Computed values

Q: What does Boltzmann equation in r2SCAN+rVV10, with Cd's mass set to 65.4 give for CdZn4Se5 [I-4m2] (temperature: 300, mass of: Cd, mass: 65.4)?
A: The average lattice thermal conductivity at 300 K (BTE, r2SCAN) with the atomic mass of one element changed is 9.23 W/(m·K), the phonon thermal conductivity κph in the highest-κ direction at 300 K, from the Boltzmann equation with r2SCAN and a modified mass for one element is 10.27 W/(m·K), the minimum over directions of the lattice thermal conductivity κl at 300 K from r2SCAN Boltzmann transport with mass substitution on one element is 7.17 W/(m·K), the ratio of κph along the most conductive direction to that along the least conductive at 300 K with one element assigned a different mass (Boltzmann transport, r²SCAN meta-GGA) is 1.43, the r2SCAN BTE isotope-pure κph at T = 300 K, averaged over directions, with one element assigned a different mass is 9.54 W/(m·K) and the mean relative phonon linewidth at 300 K (BTE, r2SCAN, one element's mass changed) is 1.29 %.

Task: estimate the DFT-r2SCAN result for ZnWN2 [P63/mmc].
Answer: enthalpy of formation -0.41 eV atom⁻¹

Q: What does DFT-r2SCAN give for the (22-1) surface of LuMoO4 [P-1] (remark: perhaps lowered by a distortion)?
A: The surface energy per unit area is 1.21 J m⁻².

Task: estimate the Boltzmann equation in PET-MAD, on a structure that the potential relaxed and DFT didn't result for ZnInGaTe4 [I-4] (temperature: 300).
Answer: Tr(κL)/3 at 300 K (BTE, ML interatomic potential) 4.80 W/(m·K), largest eigenvalue of the κl tensor at 300 K (MLIP + BTE) 4.98 W/(m·K), smallest principal value of the MLIP-based BTE lattice thermal conductivity tensor at 300 K 4.46 W/(m·K), κL anisotropy (max/min) at 300 K from the phonon BTE with an ML potential 1.12, isotropic average of κl at 300 K in the absence of isotopic disorder (MLFF-based Boltzmann transport calculation) 4.90 W/(m·K) and mode-averaged relative phonon linewidth ⟨Γ/ω⟩ (MLFF + BTE, 300 K) 0.90 %

Q: What does DFT-r2SCAN give for δ-HfN?
A: The volume is 11.6 A^3/atom.
Measurements on it find a volume of 11.53 Å³/atom (diffraction).

Task: estimate the r2SCANh, of the electrons alone, at long wavelengths result for Ca3Pb2O7 [Cmc21].
Answer: refractive index anisotropy (Δn) 0.061 and real part of the refractive index 2.103

Q: What does DFT-HSE06 give for Sc2MoO6 [P42/mnm]?
A: The theoretical minimum direct band gap is 3.16 eV, the ρ is 4.49 g cm⁻³ and the decomposition energy (negative if stable) is 98 meV per atom.

Q: What does r2SCAN+rVV10 give for AgGaTeSe [Cc]?
A: The lattice thermal conductivity κa at 300 K from r2SCAN BTE calculations is 0.98 W/(m·K), the lattice thermal cond. κ_latt ∥ b (T = 300 K, r2SCAN, Boltzmann eq.) is 0.92 W/(m·K), the κph ∥ c (300 K, BTE, r2SCAN) is 0.98 W/(m·K), the cutoff MFP giving half of the total lattice thermal conductivity at 300 K by the BTE with the r2SCAN meta-GGA is 14.8 nm, the average lattice thermal conductivity κL at 300 K without isotope scattering (Boltzmann transport equation, r2SCAN) is 0.95 W/(m·K) and the four-phonon scattering fraction for heat-carrying modes at 300 K from the Boltzmann transport equation with r2SCAN is 25.3 %.

Task: estimate the r2SCAN+U result for Cu3MgFe2O8 [C2/m] (temperature: 300).
Answer: r2SCAN+U BTE 4ph share of heat-carrying phonon scattering at T = 300 K 4.1 % and mean free path at which the normalized cumulative κph reaches 0.5 at 300 K in r²SCAN+U BTE calculations 86.5 nm

Q: What does r2SCAN+rVV10 give for YNiIn2 [Cmcm]?
A: The bulk modulus B is 93 GPa.

Task: estimate the r2SCAN+rVV10 result for the (100) surface of Pd2Se3 [Pbcn].
Answer: surface energy per unit area 0.66 J m⁻²

Q: What does DFT-r2SCAN give for Er2O2Te [C2/c] (temperature: 300)?
A: The maximum directional lattice thermal conductivity at 300 K from the Boltzmann transport equation with r2SCAN is 8.25 W/(m·K), the average lattice thermal conductivity κL at 300 K without isotope scattering (Boltzmann transport equation, r2SCAN) is 6.08 W/(m·K), the four-phonon scattering fraction for heat-carrying modes at 300 K from the Boltzmann transport equation with r2SCAN is 8.2 %, the cutoff MFP giving half of the total lattice thermal conductivity at 300 K by the BTE with the r2SCAN meta-GGA is 14.5 nm, the lattice thermal conductivity κa at 300 K from r2SCAN BTE calculations is 3.02 W/(m·K) and the lattice thermal cond. κ_latt ∥ b (T = 300 K, r2SCAN, Boltzmann eq.) is 8.25 W/(m·K).

Q: What does DFT-r2SCAN give for LaNi2Rh3 [P6/mmm]?
A: The lowest principal value of ρe-ph at 300 K from r2SCAN with any correction for spin-orbit interaction is 24.74 μΩ cm.

Q: What does DFT-r2SCAN give for the (10-10) surface of CaCu5-type LaCu5?
A: The surface energy per unit area is 1.22 J m⁻².

Q: What does DFT-r2SCAN give for HgGeN2 [Pna21]?
A: The lattice thermal conductivity κa at 300 K from r2SCAN BTE calculations is 4.09 W/(m·K), the lattice thermal cond. κ_latt ∥ b (T = 300 K, r2SCAN, Boltzmann eq.) is 4.54 W/(m·K), the κph ∥ c (300 K, BTE, r2SCAN) is 4.50 W/(m·K), the cutoff MFP giving half of the total lattice thermal conductivity at 300 K by the BTE with the r2SCAN meta-GGA is 62.7 nm, the average lattice thermal conductivity κL at 300 K without isotope scattering (Boltzmann transport equation, r2SCAN) is 4.46 W/(m·K) and the four-phonon scattering fraction for heat-carrying modes at 300 K from the Boltzmann transport equation with r2SCAN is 19.0 %.

Q: What does DFT-r2SCAN give for LaIrCu [Imma]?
A: The enthalpy of formation is -0.50 eV atom⁻¹.

Q: What does DFT-r2SCAN give for Gd2MoO6 [C2/c]?
A: The enthalpy of formation is -3.15 eV atom⁻¹.

Q: What does DFT-r2SCAN give for PrNiAs [P63/mmc]?
A: The enthalpy of formation is -1.13 eV atom⁻¹.

Q: What does r2SCAN+rVV10, from the optical spectrum give for Ni3TeSe [R3]?
A: The intraband plasma frequency is 3.49 eV.

Q: What does DFT-r2SCAN give for Li4Ti2O5 [Cmmm]?
A: The volume is 9.2 A^3/atom.

Q: What does r2SCAN+rVV10 give for HoSnBi [Cmcm]?
A: The ρ is 10.01 g cm⁻³, the decomposition energy (negative if stable) is 64 meV per atom and the density of states at the Fermi level is 0.36 per eV per atom.

Q: What does DD-RSH-CAM with spin-orbit coupling give for NaPb2BiO6 [R3]?
A: The theoretical Eg is 1.97 eV.

Task: estimate the DFT-r2SCAN result for rock-salt BaO.
Answer: enthalpy of formation -2.77 eV atom⁻¹
In the lab, it shows a formation enthalpy of -548 kJ/mol (298.15 K).

Q: What does DFT-HSE06 give for ZnGeO3 ilmenite?
A: The theoretical Eg is 4.49 eV.

Task: estimate the Boltzmann equation in r2SCAN+rVV10 result for MgIn2SnAs4 [I-42m].
Answer: relative coherence contribution to the lattice thermal conductivity at 300 K (BTE, r2SCAN) 0.69 %, max-to-min anisotropy ratio of the phonon thermal conductivity at 300 K from r²SCAN BTE calculations 1.01, smallest eigenvalue of the κL tensor at 300 K (r2SCAN-BTE) 12.49 W/(m·K), average frequency-normalised phonon linewidth at 300 K (Boltzmann transport, r2SCAN) 0.86 % and isotropically averaged lattice contribution to the thermal conductivity at 300 K (vdW-corrected r2SCAN) 12.6 W/(m·K)

Task: estimate the DFT (LDA) result for Y4NiS3 [R-3m].
Answer: net magnetization 0.00 μB/atom

Q: What does DFT-r2SCAN give for ZrTiCo [Pnma]?
A: The bulk modulus B is 139 GPa.

Q: What does derived from AMSET without the carriers' screening of phonons (r2SCAN's bands fitted to HSE06's, with spin-orbit coupling), and from the phonons' Boltzmann equation (r2SCAN) give for Cu2CdGeSe3S [Cm]?
A: The dimensionless figure of merit at 600 K, optimized over hole concentration, with the phonon thermal conductivity scaled from 300 K is 0.54.

Task: estimate the DFT-r2SCAN result for Li8CaCd4 [I4/mmm].
Answer: ρ 3.32 g cm⁻³, decomposition energy (negative if stable) 25 meV per atom, cohesive energy per atom 1.65 eV atom⁻¹ and density of states at the Fermi level 0.44 per eV per atom

Task: estimate the DFT-PBEsol result for Li2Cu3 [P-1].
Answer: enthalpy of formation -0.02 eV atom⁻¹

Q: What does DFT-r2SCAN give for the (110) surface of Mn6AlSi [P4/mmm]?
A: The surface energy per unit area is 2.07 J m⁻².

Task: estimate the DFT-r2SCAN result for NiRh6Ga5 [Immm].
Answer: shear modulus μ 88 GPa and E 232 GPa